{"compound": "NbSi2C3", "space_group": "P3m1, trigonal", "method": "HSE06", "density of states within about 0.2 eV of the Fermi level [states/eV per atom]": 0.359}
{"compound": "ordered MgHf0.5Ti0.5Ag4", "space_group": "Immm, orthorhombic", "method": "GAM", "density of states within about 0.4 eV of the Fermi level [states/eV per atom]": 0.550}
{"compound": "TiZr2Si2", "space_group": "P4/mbm, tetragonal", "system": "fixed TiTa2Si2 cell", "method": "SCAN", "density of states within about 0.2 eV of the Fermi level [states/eV per atom]": 0.845}
{"compound": "chalcopyrite-type CuPN2", "system": "(110) in-plane biaxial strain of -2.4%, no out-of-plane cell relaxation", "method": "r²SCAN+D3(BJ)", "lowest optical phonon at the zone centre (negative if imaginary) [cm⁻¹]": 120.0, "mean electronic relative permittivity": 6.052, "long-wavelength refractive index (mean over directions)": 2.460}
{"compound": "LaAu2Zn2", "space_group": "I4/mmm", "system": "+0.5% uniaxial strain along [001]", "method": "r²SCAN+SOC", "volume [Å³/atom]": 20.7}
{"compound": "wolframite-type InVO4", "space_group": "P2/c", "system": "+1.5% biaxial strain in the (100) plane", "method": "r2SCAN", "longest distance from In to its first shell of neighbours [Å]": 2.306, "strain normal to the (100) plane [%]": -1.413}
{"compound": "Ba2CdO3", "space_group": "P-3m1", "method": "HSE06", "computed smallest direct gap [eV]": 3.598}
{"compound": "AuSn", "space_group": "Pnma, orthorhombic", "method": "vdW-DF-C09", "remark": "doubtful: it relaxed to a cell whose proportions differ from the given one's by over 8%", "lowest optical phonon at the zone centre (negative if imaginary) [cm⁻¹]": 46.58}
{"compound": "B35 FeGe", "measured": "ordered moment = 1.67 μB (hexagonal, for Fe, 4.2 K)", "method": "r²SCAN+rVV10", "density of states within about 0.2 eV of the Fermi level [states/eV per atom]": 0.529, "spin polarisation near the Fermi level [%]": 1.48, "largest spin moment on one atom [μB]": 2.340}
{"compound": "Ba2RuInO6", "space_group": "Fm-3m, cubic", "system": "under biaxial strain of +0.5% in the (111) plane", "method": "HSE06", "remark": "not the ground state", "computed band gap [eV]": 2.41}
{"compound": "GaAl6N3P4", "space_group": "R3m, rhombohedral", "method": "PET-MAD-S 1.6 (machine-learned potential)", "volume [Å³/atom]": 15.9}
{"compound": "VPd", "space_group": "P4/mmm", "method": "r2SCAN", "density [g/cm³]": 9.418, "mean distance to the nearest neighbour [Å]": 2.666, "lattice constant a [Å]": 2.666, "lattice constant c [Å]": 3.904, "mean distance from the Pd site to its 12 nearest neighbours [Å]": 2.698}
{"compound": "B3 BeS", "system": "under biaxial strain of +1.5% in the (110) plane", "method": "HSE06", "computed smallest direct gap [eV]": 6.563}
{"compound": "Y2O2S", "space_group": "P63/mmc, hexagonal", "measured": "Y2O2S (P-3m1): refractive index = 2.15", "method": "HSE06+BSE", "refractive index at 589 nm with excitons": 2.275}
{"compound": "ZrSn2S5Se", "space_group": "P3m1", "method": "r²SCAN+D3(BJ)", "density [g/cm³]": 4.495, "mean distance to the nearest neighbour [Å]": 2.582, "lattice constant a [Å]": 3.683, "lattice constant c [Å]": 17.86, "mean distance from the Zr site to its 6 nearest neighbours [Å]": 2.617}
{"compound": "LiSc2TaO6", "space_group": "R3, rhombohedral", "method": "HSE06", "volume [Å³/atom]": 11.6}
{"compound": "La2Rh4NiPdB2", "space_group": "I4/mmm, tetragonal", "method": "rev-vdW-DF2", "remark": "doubtful: it includes the strain energy of another functional's geometry", "formation energy [eV/atom]": -0.66}
{"compound": "K2AuCoO4", "space_group": "Pm, monoclinic", "method": "HSE06", "volume [Å³/atom]": 18.8}
{"compound": "Zn3PCl3", "space_group": "Pm, monoclinic", "method": "RS-DDH", "computed smallest direct gap [eV]": 3.452}
{"compound": "Al2SnSe", "space_group": "I-42d, tetragonal", "system": "(110) in-plane biaxial strain of +3%, no out-of-plane cell relaxation", "method": "PBEsol", "computed band gap [eV]": 0.49}
{"compound": "GaAlSSe2", "space_group": "Cc", "method": "r2SCAN", "lowest optical phonon at the zone centre (negative if imaginary) [cm⁻¹]": 67.57}
{"compound": "Mn2OsSn", "space_group": "F-43m, cubic", "system": "fixed Mn2FeSn cell", "method": "PBEsol", "remark": "doubtful", "lowest optical phonon at the zone centre (negative if imaginary) [cm⁻¹]": 223.6}
{"compound": "wurtzite GaN", "space_group": "P63mc", "system": "+2% biaxial strain in the (11-20) plane", "measured": "unstrained GaN (P63mc): band gap = 3.39 eV (bulk)", "method": "r2SCAN", "computed band gap [eV]": 1.99}
{"compound": "AlB2P3", "space_group": "P3m1, trigonal", "system": "at 4 GPa", "method": "LDA", "volume [Å³/atom]": 13.7}
{"compound": "Sr2K2NiO2Se2", "space_group": "I4/mmm, tetragonal", "method": "r²SCAN+rVV10", "formation energy [eV/atom]": -1.68}
{"compound": "MgHfPdIn", "space_group": "F-43m", "method": "HSE06", "density of states within about 0.2 eV of the Fermi level [states/eV per atom]": 0.359, "shear modulus (Hill average) [GPa]": 29.86, "Young's modulus (Hill average) [GPa]": 81.71, "elastic constant C11 [GPa]": 119.1, "elastic constant C12 [GPa]": 95.27, "elastic constant C44 [GPa]": 54.31}
{"compound": "Ni7Ge", "space_group": "Fm-3m, cubic", "system": "under biaxial strain of +3.6% in the (001) plane", "method": "PET-OMat-S (machine-learned potential)", "lowest optical phonon at the zone centre (negative if imaginary) [cm⁻¹]": 80.86}
{"compound": "Sc4Au3In", "space_group": "R-3m, rhombohedral", "system": "under biaxial strain of +2% in the (10-10) plane", "method": "HSE06", "density of states within about 0.2 eV of the Fermi level [states/eV per atom]": 0.514, "energy relative to the unstrained cell [meV/atom]": 7.879, "mean in-plane stress, positive in tension [GPa]": 3.075}
{"compound": "HP1-SiS2", "system": "at 4 GPa", "measured": "SiS2 (bulk chain structure of edge-sharing tetrahedra, Ibam) at ambient pressure: highest zone-centre phonon = 630 cm⁻¹ (Raman)", "method": "rVV10", "remark": "without LO-TO splitting", "highest zone-center phonon [cm-1]": 581}
{"compound": "Pb3S2Se", "space_group": "C2/c, monoclinic", "method": "HSE06", "computed band gap [eV]": 0.84}
{"compound": "ordered Mg0.5Hg0.5C2N2S2", "space_group": "I-4, tetragonal", "method": "HSE06", "remark": "doubtful: it includes the strain energy of another functional's geometry", "formation energy [eV/atom]": -0.04}
{"compound": "CrMo3Ru2", "space_group": "R-3m, rhombohedral", "system": "under biaxial strain of -2.4% in the (11-20) plane", "method": "MACE-MPA-0 (machine-learned potential)", "remark": "without LO-TO splitting", "highest zone-center phonon [cm-1]": 266}